Computed values

crystal & symmetry & system & measured & theory & remark & result \\
\hline
Cd$_3$S$_2$Te & Imm2 & - & - & HISS+SOC & - & computed smallest direct gap 1.670 eV \\
MoSSe & P3m1 & Fe-for-Mo substitution (next to 3 S and 3 Se), 1 in every 12 substituted & - & LDA & - & net spin moment of the cell 2 μB; largest spin moment on one atom 1.825 μB \\
B-ditantalum pentoxide & - & (001) facet, 5.4-Å-thick slab & bulk Ta2O5 (Amm2): band gap = 4.0 eV (powder, diffuse reflectance) & HSE06 & - & computed smallest direct gap 4.321 eV \\
Ru2Ni & Cmcm & (001) surface, 8.4 Å film & - & r²SCAN & - & mean distance to the nearest neighbour 2.533 Å; distance between the film's outermost nuclei 6.287 Å; shortest distance between two atoms 2.522 Å \\
FeTi$_5$N$_6$ & C2/m & (010) facet, 8.9-Å-thick slab & - & HSE06 & not the ground state & density of states within about 0.2 eV of the Fermi level 0.177 states/eV per atom; spin polarisation near the Fermi level -5.85 %; largest spin moment on one atom 3.533 μB \\
YLa$_3$O$_6$ & Cm & - & - & PBEsol & - & bulk modulus 125 GPa \\
Na2ZrGe2O7 & P-1 & - & - & HSE06 & - & formation energy -2.27 eV/atom \\
Hg5SeTe4 & Cm & - & - & Stillinger-Weber (force field) & - & bulk modulus 44 GPa \\
PdTi$_4$ & I4/mmm & W-for-Ti substitution (next to 1 Pd and 13 Ti), 1 in every 20 substituted & - & r²SCAN & - & lattice constant a 3.144 Å; lattice constant c 16.52 Å; mean distance from the doped site to its 14 nearest neighbours 2.966 Å; change in volume per atom -0.845 % \\
Zn$_3$Co$_2$Hf$_3$ & P31m & Fe-for-Co substitution, 1 in every 6 substituted & - & MS1 & - & density of states within about 0.4 eV of the Fermi level 0.655 states/eV per atom \\
SiSTe & P$\bar{1}$ & Sb-for-Si substitution, 1 in every 12 substituted & - & r2SCAN+D3(BJ) & - & largest spin moment on one atom 0.162 μB \\
PdIr$_2$Cr & R$\bar{3}$m & (11$\bar{2}$0) facet, 4.0-Å-thick slab & - & r²SCAN & - & mean distance to the nearest neighbour 2.466 Å; distance between the film's outermost nuclei 2.749 Å; shortest distance between two atoms 2.094 Å \\